ordered Zn₀.₇₅Cd₀.₂₅S₀.₂₅Se₀.₅Te₀.₂₅ (space group P1) by GGA-PBEsol (remark: doubtful) → ε∞ (isotropic average) 7.736, static refractive index n(0) averaged over directions 2.781
Ca₂AsF (space group Pmmn) by r²SCAN → ε∞ (isotropic average) 5.837, static refractive index n(0) averaged over directions 2.416
SrMg₂Ti₂O₇ (space group Imm2) by GGA-PBEsol → ε∞ (isotropic average) 5.001, static refractive index n(0) averaged over directions 2.236
In2AlGaS4 (space group Cm), -0.5% biaxial strain in the (010) plane by GGA-PBEsol (remark: doubtful) → ε∞ (isotropic average) 9.771, static refractive index n(0) averaged over directions 3.126
α-ZnP₂ (space group P4₃2₁2) by r²SCAN+D3(BJ) → ε∞ (isotropic average) 9.009, static refractive index n(0) averaged over directions 3.002; vs experiment: refractive index = 3.115 (single crystal, at 632.8 nm, along c, 293 K)
Cs₂Li₄BiSb (space group Pmm2) by r²SCAN+D3(BJ) (remark: doubtful) → ε∞ (isotropic average) 6.041, static refractive index n(0) averaged over directions 2.458
Mg2Ge2P3Sb (space group C2) by GGA-PBEsol (remark: doubtful) → ε∞ (isotropic average) 11.64, static refractive index n(0) averaged over directions 3.412
CdAlAsSe (space group R3m) by GGA-PBEsol (remark: doubtful) → ε∞ (isotropic average) 8.813, static refractive index n(0) averaged over directions 2.969
ordered BaScAgTe₂.₅Se₀.₅ (space group Amm2) by r²SCAN (remark: doubtful) → ε∞ (isotropic average) 8.929, static refractive index n(0) averaged over directions 2.988
ordered Y₂NBr₀.₅Cl₂.₅ (space group Cm) by GGA-PBEsol → ε∞ (isotropic average) 4.175, static refractive index n(0) averaged over directions 2.043
MgGa₂HfO₆ (space group R3) by LDA → ε∞ (isotropic average) 4.236, static refractive index n(0) averaged over directions 2.058, birefringence n∥ − n⊥ relative to the optic axis -0.048
Ag₂PtF₆ (space group R3̄) by SG4 → ε∞ (isotropic average) 3.313, static refractive index n(0) averaged over directions 1.820, birefringence n∥ − n⊥ relative to the optic axis -0.162
SnPbHf₂O₆ (space group R3m) by GGA-PBEsol → ε∞ (isotropic average) 5.859, static refractive index n(0) averaged over directions 2.421
Cs₂TiSe₃ (space group Cmcm) by GGA-PBEsol (remark: doubtful) → ε∞ (isotropic average) 6.884, static refractive index n(0) averaged over directions 2.624
AgZn₂InS₄ (space group I4̄2m) by GGA-PBEsol (remark: doubtful) → ε∞ (isotropic average) 7.111, mean κ_lat (T = 300 K) 4.979 W/m-K, lattice thermal conductivity perpendicular to the c axis at 300 K 5.038 W/m-K, lattice thermal conductivity κL along c at 300 K 4.862 W/m-K, isotopically pure lattice thermal conductivity κ_pure at 300 K, averaged over x, y and z 5.050 W/m-K, static refractive index n(0) averaged over directions 2.667
CaPbZr₂O₆ (space group Imm2) by GGA-PBEsol → ε∞ (isotropic average) 5.645, static refractive index n(0) averaged over directions 2.376
CsK₂Au₃Bi₂ (space group R3̄m), in the CsRb₂Au₃Bi₂ lattice by r²SCAN (remark: doubtful) → ε∞ (isotropic average) 8.859, static refractive index n(0) averaged over directions 2.976
Na₂TlBiI₄Br₂ (space group P1) by r²SCAN → ε∞ (isotropic average) 4.322, static refractive index n(0) averaged over directions 2.079
ScAsSe₃ (space group P2₁/m) by GGA-PBEsol (remark: doubtful) → ε∞ (isotropic average) 15.72, static refractive index n(0) averaged over directions 3.966
ordered MgSn₀.₇₅Ge₀.₂₅N₂ (space group P1) by r²SCAN → ε∞ (isotropic average) 5.281, static refractive index n(0) averaged over directions 2.298
Cs₂K₂OAt₂ (space group I4/mmm) by r²SCAN → ε∞ (isotropic average) 3.084, static refractive index n(0) averaged over directions 1.756
Li2O (space group P42/mnm), -3.6% biaxial strain in the (110) plane by LDA → ε∞ (isotropic average) 3.033, static refractive index n(0) averaged over directions 1.741; vs experiment: unstrained Li2O (Fm-3m): electronic permittivity = 2.68 (infrared reflectivity), refractive index = 1.644 (at 589.3 nm, 293 K)
RbPt₂Se₃ (space group R3̄m) by GGA-PBEsol (remark: doubtful) → ε∞ (isotropic average) 9.796, static refractive index n(0) averaged over directions 3.130
NaYAs₂O₇ (space group C2), [100] axis strained uniaxially by +1% by GGA-PBEsol → ε∞ (isotropic average) 3.122, static refractive index n(0) averaged over directions 1.767
ordered Na₀.₂₅Li₀.₇₅Cl₀.₅I₀.₅ (space group C2) by SG4 → ε∞ (isotropic average) 2.888, static refractive index n(0) averaged over directions 1.700
NaAlSnTeSe₃ (space group P1), at 6 GPa by r²SCAN+D3(BJ)-ATM → ε∞ (isotropic average) 6.941, static refractive index n(0) averaged over directions 2.635
LuTaSe₄ (space group P2/c) by r²SCAN+D3(BJ) (remark: doubtful) → ε∞ (isotropic average) 11.52, static refractive index n(0) averaged over directions 3.395
Na₂SnCl₅F (space group Cm) by r²SCAN → ε∞ (isotropic average) 2.709, static refractive index n(0) averaged over directions 1.646
CsSrInI₆ (space group P312) by GGA-PBEsol → ε∞ (isotropic average) 3.463, static refractive index n(0) averaged over directions 1.861
ordered Mg₀.₇₅Zn₀.₂₅S₀.₅Te₀.₅ (space group C2) by r²SCAN → ε∞ (isotropic average) 4.994, static refractive index n(0) averaged over directions 2.235
hexagonal GaP, biaxially strained by +0.5% in the (112̄0) plane by r²SCAN+D3(BJ)-ATM → ε∞ (isotropic average) 9.238, static refractive index n(0) averaged over directions 3.039; vs experiment: unstrained GaP (cubic, F-43m): electronic permittivity = 9.11; unstrained GaP (sphalerite, F-43m): refractive index = 3.37
Ba₃Zr₂PbO₉ (space group P3̄m1), biaxially strained by -1.5% in the (0001) plane by GGA-PBEsol → ε∞ (isotropic average) 5.064, static refractive index n(0) averaged over directions 2.250, birefringence n∥ − n⊥ relative to the optic axis 0.018